First-principles data

InGa2PSb2 in I-4m2 / PBEsol / elastic modulus C44: 34.33 GPa / Poisson's ratio (Voigt–Reuss–Hill average): 0.284 / empirical Vickers hardness estimate: 4.191 GPa / longitudinal acoustic velocity (polycrystalline average): 4.147 km/s / S-wave velocity of the polycrystalline material: 2.279 km/s / Debye temperature derived from elastic moduli: 250.9 K
AlInSrO4 in R3m, #160 / PBEsol / m_h* (harmonic average over directions): 6.293 mₑ
Nb2TiHf3N6 in C2/m, #12 / PBE / density of electronic states g(E) within roughly 0.4 eV on either side of the Fermi level: 0.368 states/eV per atom
As2Te2Se, 2D slab / PBEsol / calculated electronic band gap: 0.88 eV
CdGeS2 in I4/mcm, #140, (001) biaxial strain, ε = +2.4% / revTPSS / N(E_F): 0.357 states/eV per atom
SnCdN2 in P3m1, #156, at 3 gigapascals / PBE / atomic volume: 16.0 Å3/atom
AlSb in F-43m, #216, (001) biaxial strain, ε = +1% / PET-MAD-S 1.6 (machine-learned potential) (remark: without LO-TO splitting) / maximum zone-center phonon frequency (no LO-TO splitting): 301 1/cm; vs experiment: unstrained AlSb (F-43m): highest zone-centre phonon = 319 cm⁻¹ (infrared reststrahlen reflectivity)
Cd2AsCl in R-3m, #166 / PBE / lowest zone-center optical phonon frequency (negative if imaginary): -40.15 1/cm
ScAl2N3 in P3m1 / PBE0 / calculated direct band gap: 5.047 eV
NiZrSi2 in Pmn21, #31, (010) biaxial strain, ε = -0.5% / PBE / calculated electronic band gap: 0.00 eV
MgCuNi in P3m1, #156 / SevenNet-0 (machine-learned potential) / atomic volume: 13.7 Å3/atom
K2Cd3Ga3 in R3m / PBEsol / atomic volume: 23.5 Å3/atom
GeBiGaSe4, 2D slab, constrained to the GeBiSbSe4 lattice / PBE / ionisation energy: 5.60 eV
CdSnO3 in C2/m, +1.2% uniaxial strain along [010] / r2SCAN / atomic volume: 13.8 Å3/atom
Ti2PbSrO6 in Imm2, #44, constrained to the BaSrTi2O6 lattice / PBEsol / average electron effective mass: 0.72 mₑ
NbHf2TiS8 in Cmm2, #35 / MACE-MPA-0 (machine-learned potential) / isotropic shear modulus μ (Hill approximation): 30.97 GPa / VRH-averaged elastic modulus E: 82.70 GPa / Poisson's ratio (Voigt–Reuss–Hill average): 0.335 / longitudinal acoustic velocity (polycrystalline average): 5.059 km/s / S-wave velocity of the polycrystalline material: 2.519 km/s / Debye temperature derived from elastic moduli: 303.2 K